Computed values

Sn₄SSe₃ (Pmmm, #47) / PBEsol / V/N: 25.7 Å³ per atom
Zn₃HgS₂Te₂ (P3m1, #156) / SevenNet-l3i5 (machine-learned potential) / V/N: 26.5 Å³ per atom
RuPbTeO₆ (P312, #149), +2% isotropic strain within the (0001) plane / HSE06 / V/N: 14.5 Å³ per atom
Cu2HgTiSSe3 (Cm) / HSE06 / V/N: 22.9 Å³ per atom
ZnSiO₃ (R3̄c, #167) / PBEsol / V/N: 10.6 Å³ per atom; vs observed: ZnSiO3 (C2/c): volume = 11.05 Å³/atom (diffraction)
L12 Al₃Ta / PBEsol / V/N: 15.6 Å³ per atom; vs observed: Al3Ta (I4/mmm): volume = 15.75 Å³/atom (293 K, diffraction)
CuAg₂ (P6₃/mmc, #194) / r2SCAN-L / V/N: 15.9 Å³ per atom
Zn5Ge (C2/m) / HSE06 / V/N: 16.0 Å³ per atom